Computed values

PBEsol predicts that monoclinic Ba2 Bi1 Mg2 O1 P1 in Cm has a calculated energy gap of 0.67 eV.
HSE06 predicts that rhombohedral K2 Li2 P2 Sr1 in R-3m (ε_biax = -2% in the (0001) plane) has a calculated energy gap of 0.00 eV.
r2SCAN gives cubic O8 Si1 Sn6 in F-43m a calculated energy gap of 1.73 eV.
LDA gives monoclinic Al4 As1 Ga2 Sb5 in Cm a calculated energy gap of 0.42 eV.
HSE06 gives orthorhombic B4 Hf3 in Immm (external pressure of 10 GPa) a calculated energy gap of 0.00 eV.
HSE12 gives tetragonal Ba2 Cd1 O3 in I4/mmm a calculated energy gap of 3.23 eV.
HSE06 predicts that Mo3Pd in Pm-3n has a calculated energy gap of 0.00 eV.
HSE06 gives monoclinic Ag3 Ga2 In1 Se6 in C2/m (uniaxially strained by +4.5% along [100]) (remark: doubtful) a calculated energy gap of 0.49 eV.
r2SCAN predicts that triclinic Al11 Cr4 in P-1 (uniaxially strained by +3.6% along [100], zero transverse strain) has a calculated energy gap of 0.00 eV.
HSEsol predicts that orthorhombic Ge1 Si2 Ta1 W2 in Amm2 has a calculated energy gap of 0.00 eV.
r2SCAN predicts that delafossite AgAlO2 in R-3m (+1.5% uniaxial strain along [11-20]) has a calculated energy gap of 1.86 eV. Experiment gives unstrained AgAlO2 (R-3m) an optical gap of 3.6 eV (powder, diffuse reflectance).
HISS predicts that tetragonal C1 O2 in P42/mnm (external pressure of 4 GPa) has a calculated energy gap of 9.56 eV.
HSE06 gives tetragonal Ag6 Ca1 Ge2 in P4/mmm (ε_biax = -1% in the (001) plane) a calculated energy gap of 0.00 eV.
LAK gives tetragonal In2 O6 Sr3 in I4/mmm (ε_biax = +0.75% in the (001) plane) a calculated energy gap of 1.63 eV.
LAK predicts that Ag2Te2Se in C2/m has a calculated energy gap of 0.00 eV.
r2SCAN predicts that cubic Fe1 Ga4 Mn4 Ni4 Ru3 in P-43m (uniaxially strained by +1.5% along [111]) has a calculated energy gap of 0.00 eV.
HISS predicts that rhombohedral Co3 Mo1 Si4 in R3 has a calculated energy gap of 0.00 eV.
LDA+U predicts that hexagonal Am1 Br3 in P63/m has a calculated energy gap of 0.52 eV.
HSE06 gives tetragonal Ag1 Na2 P1 S4 in I-4 (fixed Na2AgAsS4 cell) a calculated energy gap of 2.80 eV.
HSE06 gives tetragonal Cl2 I2 K2 Mg1 in I4/mmm (external pressure of 2 GPa) a calculated energy gap of 4.93 eV.
HISS predicts that orthorhombic Fe2 Te1 in Cmcm has a calculated energy gap of 0.00 eV.
HSE06 predicts that tetragonal Al1 Fe3 Ti2 in P4/mmm has a calculated energy gap of 0.00 eV.
HSE06 predicts that CuNbO3 in P21/c (+1.6% biaxial strain in the (100) plane, other dimensions held) has a calculated energy gap of 1.86 eV. Experimentally, unstrained CuNbO3 (phase not stated) has a band gap of 2.0 eV (approximate).
r2SCAN predicts that monoclinic Fe2 N1 S3 in C2/m (ordering with C2/m symmetry, 0% of pairs unlike) has a calculated energy gap of 0.00 eV.